Calculations on Rh2ZnH2 in I4/mmm with r²SCAN yield an atomic volume of 9.1 Å³/atom.
Calculations on Ni2InSn3 in Fmm2 with r²SCAN yield an atomic volume of 18.5 Å³/atom.
With r²SCAN, we obtain for Lu3Ni2Ir4B3 in C2 an atomic volume of 14.4 Å³/atom.
With r²SCAN, we obtain for In2SbTe in R-3m an atomic volume of 29.0 Å³/atom.
With r2SCAN+rVV10, we obtain for LuZrTcZn in P4mm an atomic volume of 18.8 Å³/atom.
With r²SCAN, we obtain for ordered Zr0.25Ti0.75H in Pmmm an atomic volume of 10.7 Å³/atom.
With r²SCAN, we obtain for HgB2Se4 in I-4 an atomic volume of 20.4 Å³/atom.
With HSE06, we obtain for wurtzite GeSi in P63mc an atomic volume of 21.4 Å³/atom.
Calculations on Cu2Si3P5 in Cm with r²SCAN yield an atomic volume of 17.7 Å³/atom.
With HSE06, we obtain for SrCaCdAs2 in Cmc21 an atomic volume of 26.9 Å³/atom.
With r2SCAN+rVV10, we obtain for K4CdSb2 in R-3m an atomic volume of 43.9 Å³/atom.
With r2SCAN+rVV10, we obtain for Cs2NiAs2 in Cmcm an atomic volume of 31.2 Å³/atom.
With r²SCAN, we obtain for ordered Zr0.5Ti0.5O2 in I-4m2 an atomic volume of 12.9 Å³/atom.
In experiments on CaCuSb (P63/mmc), the volume is 23.29 Å³/atom (diffraction). Calculations on CaCuSb in P63/mmc with HSE06 yield an atomic volume of 23.6 Å³/atom.
Calculations on YCu2Si2 in I4/mmm with r2SCAN+rVV10 yield an atomic volume of 15.4 Å³/atom.
With r²SCAN, we obtain for NbOs3 in P63/mmc an atomic volume of 14.9 Å³/atom.
In experiments on NaNbO2 (P63/mmc), the volume is 11.01 Å³/atom (diffraction). With HSE06, we obtain for NaNbO2 in P63/mmc an atomic volume of 10.8 Å³/atom.
Calculations on GaAl2BC3 in P63cm with r²SCAN yield an atomic volume of 11.6 Å³/atom.
Calculations on Sr2GaSbO6 in R3 with HSE06 yield an atomic volume of 13.8 Å³/atom.
Calculations on BaCaBi2 in P21/m with r2SCAN+rVV10 yield an atomic volume of 38.7 Å³/atom.
Calculations on LiGaGe2O6 in R3 with HSE06 yield an atomic volume of 9.3 Å³/atom.
With r2SCAN+rVV10, we obtain for CuAuI2 in C2/m an atomic volume of 30.4 Å³/atom.
Calculations on SrCaZnO3 in Cmcm with r²SCAN yield an atomic volume of 15.3 Å³/atom.
With r²SCAN, we obtain for MgIn2Te4 in I-4 an atomic volume of 36.2 Å³/atom.
When ThTe (Pm-3m) is measured, the volume is 27.96 Å³/atom (diffraction). With r2SCAN+rVV10, we obtain for ThTe in P63/mmc an atomic volume of 30.8 Å³/atom.
Calculations on TaNb2InC2 in P63/mmc with r²SCAN yield an atomic volume of 14.1 Å³/atom.
As measured, ZrNBr (Pmmn) has a volume of 21.37 Å³/atom (diffraction). With r2SCAN+rVV10, we obtain for ZrNBr in P4/mmm an atomic volume of 21.4 Å³/atom.
With r2SCAN+rVV10, we obtain for KClF in I4/mmm an atomic volume of 21.2 Å³/atom.
With PBE, we obtain for CeIr3As in P4mm an atomic volume of 18.3 Å³/atom.
With r2SCAN+rVV10, we obtain for LaSe2 in P21/c an atomic volume of 26.0 Å³/atom.
Calculations on Pd5GaAs in P4/mmm with r²SCAN yield an atomic volume of 15.4 Å³/atom.
With r2SCAN+D4, we obtain for (NH4)2Te in Fm-3m an atomic volume of 13.2 Å³/atom.